Computed values

Crystal; Space group; System; Theory; Computed smallest direct gap [eV]; measured
tetragonal HfO2; -; +1.5% biaxial (001) strain at constant perpendicular cell length; HSE06@PBE; 6.446; unstrained HfO2 (monoclinic, P21/c): smallest direct gap = 5.61 eV (powder, 300 K, diffuse reflectance)
γ-In2S3; P-3m1, trigonal; +2% equibiaxial strain in (0001); LDA (VWN); 0.862; unstrained In2S3 (β, tetragonal, spinel type, I41/amd): smallest direct gap = 2.03 eV
SrMg2Bi2; P-3m1, trigonal; in the unit cell of CaMg2Bi2; PBEsol; 0.641; -
Ti3SnO8; C2/m, monoclinic; +2.4% equibiaxial strain in (001); LDA; 1.587; -
B6P; R-3m; -; HSE06@PBE; 3.478; -
LaBiFe2O6; R3; -; RPBE; 0.976; LaBiFe2O6 (orthorhombic perovskite, Pnma): band gap = 2.17 eV (ceramic, UV-Vis-NIR diffuse reflectance)
Cu3VSe2S2; Cmm2, orthorhombic; +2.4% equibiaxial strain in (010); r2SCAN; 1.322; -
ordered W0.5Mo0.5O3; Pmm2, orthorhombic; +2.4% biaxial (001) strain at constant perpendicular cell length; PBE; 0.654; -